First-principles data

SCAN run on spinel copper thiochromite, started as Fd-3m finished: total magnetic moment per atom = 0.74 μB/atom [experiment: saturation moment per atom = 0.714 μB (spinel, approximate value)]
PBEsol run on Eu2AgAuAs2 [P-6m2], +1% uniaxial strain along [1-100] finished: total magnetic moment per atom = 2.33 μB/atom
r²SCAN run on MoCrSm₂O₈ [No. 119] finished: total magnetic moment per atom = 1.00 μB/atom
MS-B86bl run on Ti2Si2O7 [C2/m] finished: total magnetic moment per atom = 0.18 μB/atom
r2SCAN+SOC run on MnCrHf₂ [No. 225], -3% uniaxial strain along [111], other dimensions held finished: total magnetic moment per atom = 0.68 μB/atom
PBEsol run on MgInMnCl6 [P312] finished: total magnetic moment per atom = 0.47 μB/atom
rVV10 run on manganese perrhenate (MnRe₂O₈) [No. 164] (remark: not the ground state) finished: total magnetic moment per atom = 0.45 μB/atom
r²SCAN run on Cu₃Ag₃Co₂ [No. 38], +4.5% shear strain between [010] and [001] finished: total magnetic moment per atom = 0.44 μB/atom
PBEsol run on Au₃Pd₄V [No. 69], -2% biaxial strain in the (001) plane finished: total magnetic moment per atom = 0.00 μB/atom
HSE06 run on Ti₂WS₆ [No. 162] finished: total magnetic moment per atom = 0.22 μB/atom
PBEsol run on AlCr₃FeZnSe₈ [No. 160] (remark: not the ground state) finished: total magnetic moment per atom = 0.93 μB/atom
r²SCAN run on IrCo₅Ti₆ [No. 71], +2% uniaxial strain along [010] finished: total magnetic moment per atom = 0.45 μB/atom
LDA (VWN) run on RuCo6Ni [P4/mmm] finished: total magnetic moment per atom = 1.14 μB/atom
MS1 run on InNiPd₂ [No. 123], on the lattice of Pd2AuIn finished: total magnetic moment per atom = 0.23 μB/atom
LDA run on Na3CrH6 [C2/m], -1.5% biaxial strain in the (001) plane, other dimensions held finished: total magnetic moment per atom = 0.30 μB/atom
PBEsol+SOC run on Sc4ZrTaCo6 [I4/mmm] finished: total magnetic moment per atom = 0.24 μB/atom
PBEsol run on CoFeNd₂O₆ [No. 123], at 10 GPa finished: total magnetic moment per atom = 0.95 μB/atom
PBEsol run on Ga₄Pt₂CoCa [No. 166] finished: total magnetic moment per atom = 0.08 μB/atom
PBEsol+U run on Fe₂Li₂Sr₃O₅Se₂ [No. 139] finished: total magnetic moment per atom = 0.71 μB/atom
vdW-DF-cx run on L12-ordered Pt₃Co, +2% biaxial strain in the (110) plane, other dimensions held finished: total magnetic moment per atom = 0.71 μB/atom [experiment: unstrained Co0.25Pt0.75 (Pm-3m): saturation moment per atom = 0.7 μB]
mTASK run on ZrV₃S₈ [No. 166] finished: total magnetic moment per atom = 0.25 μB/atom
r2SCAN-L run on Mn2NiMoO6 [R3] (remark: doubtful) finished: total magnetic moment per atom = 0.79 μB/atom
rVV10 run on Cr5Co3 [Cmmm] (remark: doubtful) finished: total magnetic moment per atom = 0.19 μB/atom
r²SCAN run on iron monosulfide (FeS) [No. 187], on the lattice of TiS finished: total magnetic moment per atom = 1.92 μB/atom
LDA run on CoIrSc₂ [No. 123] (remark: doubtful: the smearing may have much effect on the result) finished: total magnetic moment per atom = 0.00 μB/atom
vdW-DF2 run on Pt₃CoFe₂ [No. 65], at 20 GPa finished: total magnetic moment per atom = 1.36 μB/atom
MGGAC run on CrVTi₃N₅ [No. 160], -1% biaxial strain in the (0001) plane finished: total magnetic moment per atom = 0.33 μB/atom
PBEsol run on SnRuPtMn [No. 216], at 4 GPa finished: total magnetic moment per atom = 1.17 μB/atom
WC run on Co₄LaCaAs₄ [No. 123] finished: total magnetic moment per atom = 0.30 μB/atom
r²SCAN run on Zr₄CoN₅ [No. 87], spins alternating (110) planes finished: total magnetic moment per atom = 0.00 μB/atom
r2SCAN-L run on NiPt₆Fe [No. 123] finished: total magnetic moment per atom = 0.66 μB/atom
vdW-DF-cx run on ordered VS₁.₅Se₀.₅ [No. 156], on the lattice of Cr2S3Se finished: total magnetic moment per atom = 0.18 μB/atom